Compound & Space group & System & Method & Remark & Result & expt. \\
\hline
LiPd2Sn & Fm-3m & Au substituting for Li, 1 in 8 & PBEsol & - & substitution energy 0.99 eV & - \\
Cd4Se3S & Pm-3m & - & PBE & - & average volume per atom 23.0 Å3/atom & - \\
orthorhombic perovskite SZO & Pnma, orthorhombic & (1 0 0)-oriented surface, t$_{film}$ = 8.7 Å & HSE06@PBE & doubtful: a single step from semilocal orbitals may not be sound here & theoretical bandgap energy 5.28 eV & - \\
monoclinic chromium(II) fluoride & P2$_{1}$/c, monoclinic & (0 0 1)-oriented surface, t$_{film}$ = 4.7 Å & PBE & - & electron work function 4.93 eV & - \\
orthorhombic NiGe & Pnma & (001) surface, 8.6 Å film & LDA & - & electron work function 4.59 eV & - \\
cubic Hf$_{3}$TiN$_{4}$ & Pm-3m, cubic & neutral Ti on the Hf site (Ti$_{Hf}$), 32-site supercell & r²SCAN & - & density of states within about 0.4 eV of the Fermi energy 0.355 states/eV per atom & - \\
monoclinic AsSbS$_{3}$ & C2/m, monoclinic & - & r2SCAN+D3(BJ) & - & mass per unit volume 4.092 g/cm3; ⟨d$_{NN}$⟩ 2.368 Å; unit cell dimension a 13.92 Å; unit cell dimension b 3.653 Å; c 9.404 Å; ∠(a, c) of the conventional cell 96.34 deg & AsSbS3 (getchellite, P21/c): density = 3.92 g/cm³ \\
PdNi2 & P-3m1 & (11-20) surface, 5.2 Å film & PBEsol & - & magnetization M 0.62 Bohr magnetons per atom & - \\
molybdenite (molybdenum disulphide) & P6$_{3}$/mmc, hexagonal & Fe-for-Mo substitution (Fe$_{Mo}$), on 1 of 8 sublattice sites & PBE+D3(BJ) & - & net spin magnetization integrated over the cell 2 μ_B; largest on-site spin moment 1.776 μ_B & - \\
trigonal MgZnSe$_{2}$ & P3m1, trigonal & (11-20)-oriented surface, t$_{film}$ = 6.2 Å & PBE0@PBE & - & valence band maximum below the vacuum level 7.01 eV & - \\
rhombohedral MgCNi$_{3}$ & R-3m, rhombohedral & N-for-C substitution (N$_{C}$), on 1 of 7 sublattice sites & PBEsol & doubtful: it includes the strain energy of another functional's geometry & substitution energy -0.63 eV & - \\
LiZnSb & P63mc & - & HSE06@PBE & - & theoretical bandgap energy 0.99 eV & - \\
MoGeSi & P21/m & (010) surface, 3.4 Å film & PBE & - & surface energy γ 1.83 J m-2 & - \\
rhombohedral Y$_{2}$GeI$_{2}$ & R-3m, rhombohedral & - & PBE+D3(BJ) & - & unit cell dimension a 4.190 Å; c 31.30 Å & a = 4.213, c = 31.48 Å (3-layer polytype) \\
tetragonal Pt$_{2}$Ni$_{2}$GeSi$_{3}$ & P4mm, tetragonal & biaxially strained by -2% in the (001) plane & PBE & - & density of states within about 0.4 eV of the Fermi energy 0.296 states/eV per atom & - \\
2H-aluminum phosphide & - & - & PBE & - & average volume per atom 20.9 Å3/atom & - \\
hexagonal Ti$_{2}$SiGe & P-6m2, hexagonal & (0 1 0)-oriented surface, t$_{film}$ = 3.5 Å & optB88-vdW & - & theoretical bandgap energy 0.00 eV & - \\
monoclinic HfZrN$_{2}$Cl$_{2}$ & C2/m, monoclinic & freestanding sheet, 1-layer-thick film & PET-OMat-S+D3(BJ) (machine-learned potential) & - & cleaving energy 0.28 J m-2 & - \\
orthorhombic FeNiB$_{2}$ & Pmc2$_{1}$, orthorhombic & - & PBE & - & average volume per atom 7.9 Å3/atom & - \\
monoclinic In$_{2}$Al$_{3}$GaN$_{6}$ & Cm, monoclinic & - & SCAN & - & formation energy referenced to the Cm phases of InGa$_{2}$N$_{3}$ and InAl$_{2}$N$_{3}$ -0.041 meV/atom & - \\
monoclinic HZO & Pc, monoclinic & (0 1 0)-oriented surface, t$_{film}$ = 5.2 Å & r²SCAN & - & ⟨d$_{NN}$⟩ 1.995 Å; geometric slab thickness excluding atomic radii 4.500 Å; shortest nearest-neighbor distance 1.993 Å & - \\
hexagonal RbBa$_{2}$PCl$_{2}$ & P-6m2, hexagonal & - & PBEsol & - & C$_{33}$ 48.18 GPa; C$_{44}$ 10.70 GPa & - \\
monoclinic magnesium titanate & C2/m, monoclinic & (1 0 0)-oriented surface, t$_{film}$ = 19.0 Å & PBE+U & - & theoretical bandgap energy 3.61 eV & bulk MgTiO3 (R-3): band gap = 3.7 eV (298 K) \\
ordered MoS₀.₅Se₀.₅Te & P3m1 & point defect P(Te) (site 1 of 2), site fraction 1/8 & LDA & doubtful: it includes the strain energy of another functional's geometry & substitution energy 0.08 eV & - \\
monoclinic Li$_{3}$Al$_{2}$GaO$_{6}$ & C2/m, monoclinic & neutral Li vacancy (V$_{Li}$) (site 1 of 2), 48-atom supercell, elemental reference states & MACE-MPA-0 (machine-learned potential) & - & energy of formation 3.54 eV & - \\
Ruddlesden–Popper Ba$_{3}$Zr$_{2}$O$_{7}$ & - & Cl-for-O substitution (Cl$_{O}$) (site 2 of 3), Cl doping level: 14.3% & PBEsol & - & unit cell dimension a 4.201 Å; c 23.36 Å; doped-site bond distance d$_{avg}$, averaged over the 2 nearest neighbours 2.654 Å; per-atom volume change ΔV/V$_{0}$ 8.947 % & - \\
orthorhombic PdNiGe$_{2}$ & Pmn2$_{1}$, orthorhombic & (1 0 0)-oriented surface, t$_{film}$ = 7.0 Å & PBE & doubtful: it includes the strain energy of another functional's geometry & surface energy γ 1.22 J m-2 & - \\
triclinic Pb$_{5}$CdTe$_{6}$ & P-1, triclinic & neutral Pb vacancy (V$_{Pb}$) (site 1 of 3), 24-atom supercell, elemental reference states & PBE & - & energy of formation 1.93 eV & - \\
tetragonal In$_{2}$GaP$_{3}$ & I-4m2, tetragonal & - & PBEsol & - & formation enthalpy -0.25 eV/atom & - \\
chalcopyrite copper indium sulfide & - & - & PBE & - & formation enthalpy -0.49 eV/atom & formation enthalpy = -221.7 kJ/mol \\
monoclinic SnGe$_{2}$N$_{4}$ & P2$_{1}$/m, monoclinic & - & PBEsol & doubtful & hole eff. mass (directional harmonic avg.) 5.601 m_e & - \\
rhombohedral tetratantalum hafnium pentacarbide & R-3m, rhombohedral & N-for-C substitution (N$_{C}$) (site 1 of 3), N doping level: 20% & optB86b-vdW & - & density of states within about 0.4 eV of the Fermi energy 0.285 states/eV per atom & - \\